DFT results

formula; space group; case; method; remark; result; measured
Pb8SeTe7; C2/m; -; r²SCAN; doubtful; CBM effective mass 0.16 m_e; -
CuFeH6K2; P4/mmm; -; GGA-PBE; -; formation energy from the elements 0.03 eV per atom; -
NbW6; C2/m; +3% biaxial strain in the (001) plane; GGA-PBE; -; V/N 17.0 Å³/atom; -
antiperovskite Sc3AlC; Pm-3m; -; SCAN; -; formation energy from the elements -0.71 eV per atom; -
magnesium germanium nitride; R3m; at 10 GPa; PET-OMAD-S (machine-learned potential); -; lowest zone-center optical phonon frequency (negative if imaginary) 133.6 cm⁻¹; -
LuGaO3; I4/mcm; -; GGA-PBE; -; "mass per unit volume 8.870 g cm⁻³; mean nearest-neighbor separation 2.014 Å; lattice constant a 5.383 Å; unit-cell edge length c 7.564 Å; Ga-site bond length averaged over the 6 nearest neighbours 1.962 Å"; LuGaO3 (phase not stated): density 8.8 g/cm³
rocksalt tin monosulfide; Fm-3m; -; LDA; -; V/N 23.5 Å³/atom; volume 24.39 Å³/atom (diffraction)
Al6AuLa2Pt; Cm; at 4 GPa; GGA-PBEsol; doubtful; near-Fermi-level density of states (DOS, window half-width ≈ 0.2 eV) 0.363 states/eV per atom; -
AgAl4; P-6m2; +1% biaxial strain in the (11-20) plane; GGA-PBEsol; -; "lattice constant a 2.897 Å; unit-cell edge length c 22.92 Å; mass per unit volume 4.360 g cm⁻³; mean nearest-neighbor separation 2.815 Å; shortest Ag–X distance (X in the first shell) 2.781 Å; maximum distance from Ag to its first-shell neighbors 2.897 Å"; -
NbO6Sr2Ti; P4/mmm; -; GGA-PBEsol; -; bulk elastic modulus 186 GPa; -
CuOSY; Pmm2; at 10 GPa; AM05+U; -; V/N 15.3 Å³/atom; -
CdMgS2; R-3m; +1.5% (0001) biaxial strain; GGA-PBEsol; -; CBM effective mass 0.28 m_e; -
Rb2DyCuCl6; Fm-3m; -; SevenNet-l3i5 (machine-learned potential); -; formation energy from the elements -1.82 eV per atom; -
alpha-cristobalite GeO2; P41212; -; GGA-PBE; -; energy relative to the I-4m2 phase -3.62 meV atom⁻¹; -
GeSi14Sn; P-42m; +1.6% (001) biaxial strain; GGA-PBE; -; V/N 21.8 Å³/atom; -
MoSSe3Ti; P3m1; -3% (0001) biaxial strain; GFN1-xTB (tight binding); doubtful: it relaxed to a cell whose proportions differ from the given one's by over 8%; V/N 18.3 Å³/atom; -
MoSSe; -; two-dimensional (2D) nanosheet; MS2; -; valence band maximum below the vacuum level 5.79 eV; -
Cd3SeTe2; Cm; Cm ordered phase, 44% dissimilar pairs; revTPSS; doubtful: it includes the strain energy of another functional's geometry; energy per atom referenced to the Cm-ordered phase with 39% unlike pairs 2.981 meV atom⁻¹; -
BiNa6P; R-3m; -; PW91; -; calculated E_g 0.00 eV; -
bcc indium; -; uniaxial strain ∥ [111]: +2%, transverse dimensions constant; GGA-PBE; -; "near-Fermi-level density of states (DOS, window half-width ≈ 0.2 eV) 0.474 states/eV per atom; Fermi velocity averaged over the Fermi surface 14.28 10⁵ m/s; strain energy 0.702 meV atom⁻¹; uniaxial stress (tension positive) 0.794 GPa"; -
Ni; Fm-3m; -; MACE-MPA-0 (machine-learned potential); -; "longitudinal wave velocity of the polycrystalline aggregate 6.195 km/s; polycrystalline transverse sound velocity 3.261 km/s; elastic-constant Debye temperature T_D 489.4 K"; longitudinal speed of sound 5480 m/s (polycrystal, unmagnetized), transverse speed of sound 3 km/s (isotropic), Debye temperature 375 K (fcc, mean value)
RuCoNiSi6; P3m1; -2% uniaxial strain along [1-100]; GGA-PBE; -; calculated E_g 0.00 eV; -
sodium indium tungstate; I-4; -; r²SCAN; doubtful; directionally averaged hole effective mass (harmonic mean) 2.236 m_e; -
ZnCdSe2; P4mm; on the lattice of SnCdSe2; rev-vdW-DF2; -; "near-Fermi-level density of states (DOS, window half-width ≈ 0.2 eV) 0.426 states/eV per atom; Fermi velocity averaged over the Fermi surface 4.438 10⁵ m/s"; -